Simulation summary

EAM (force field) predicts that NiAu5 (space group #12) (remark: doubtful: it relaxed to a cell whose proportions differ from the given one's by over 8%) has a volume per atom of 16.1 A^3/atom.
r²SCAN predicts that Pd7Ni3 (space group #12) has a volume per atom of 13.9 A^3/atom.
PBEsol predicts that LaMnTiPb2 (space group #119) (remark: not the ground state; doubtful) has a volume per atom of 24.0 A^3/atom.
HSE06 predicts that InGa2BP4 (space group #38) has a volume per atom of 19.3 A^3/atom.
r2SCAN+D3(BJ) gives HfTaSe4 (space group #164) (ε_biax = +1.5% in the (0001) plane) a volume per atom of 24.1 A^3/atom.
SevenNet-l3i5 (machine-learned potential) predicts that La2Lu2SiGeO (space group #63) has a volume per atom of 23.2 A^3/atom.
r²SCAN gives MoPt3Si2 (space group P4/mmm) a volume per atom of 14.5 A^3/atom.
PET-OMat-S (machine-learned potential) gives Ta6NbWC4N4 (space group #42) (+1% [010] uniaxial strain) a volume per atom of 11.2 A^3/atom.
PBEsol gives MnPt2Pd8 (space group #12) (↑↓↑↓ spin stacking of (001) planes) a volume per atom of 14.5 A^3/atom.
r2SCAN+D3(BJ)-ATM predicts that C4H12Br2CuN20 (space group P4nc) has a volume per atom of 10.7 A^3/atom.
HSE12s gives omega-phase titanium (+0.5% [0001] uniaxial strain) a volume per atom of 17.0 A^3/atom. Experimentally, unstrained Ti (P63/mmc) has a volume of 17.66 Å³/atom (diffraction).
SOGGA predicts that Cs2RbInF6 (space group #225) has a volume per atom of 21.0 A^3/atom.
PET-OMat-S+D3(BJ) (machine-learned potential) gives N (nitrogen) (space group #194) (ε_biax = -1% in the (0001) plane) a volume per atom of 21.6 A^3/atom.
HSE06 predicts that Sc2VPO8 (space group #119) (at 1.5 GPa) has a volume per atom of 11.0 A^3/atom.
PBEsol gives Mn3Pt (space group #223) (magnetic moments in a 120° arrangement) a volume per atom of 12.1 A^3/atom. In experiments on Mn3Pt (Pm-3m), the volume is 14.08 Å³/atom (diffraction).
r²SCAN predicts that Y2HfZrRh12 (space group #139) has a volume per atom of 15.7 A^3/atom.
r²SCAN predicts that V5Ta (space group #189) has a volume per atom of 14.5 A^3/atom.
PET-MAD-S 1.6+D3(BJ) (machine-learned potential) predicts that C2H6Hg2O6S2 (space group C2/c) (at 6 GPa) has a volume per atom of 10.3 A^3/atom.
GFN1-xTB (tight binding) predicts that Pd6Se (space group #166) has a volume per atom of 15.7 A^3/atom.
r²SCAN gives CuGa2PSe2 (space group I-4m2) a volume per atom of 21.3 A^3/atom.
r2SCAN+rVV10 gives HfN (hafnium nitride) (space group #194) (-2.25% [0001] uniaxial strain) a volume per atom of 11.4 A^3/atom. Measurements on unstrained HfN (Fm-3m) find a volume of 11.53 Å³/atom (diffraction).
rSCAN predicts that CsCl-type PdIn has a volume per atom of 17.5 A^3/atom.
PET-OMAD-S (machine-learned potential) predicts that W3MoN4 (space group Fdd2) has a volume per atom of 10.0 A^3/atom.
r²SCAN gives Hg6STe5 (space group P3m1) a volume per atom of 34.0 A^3/atom.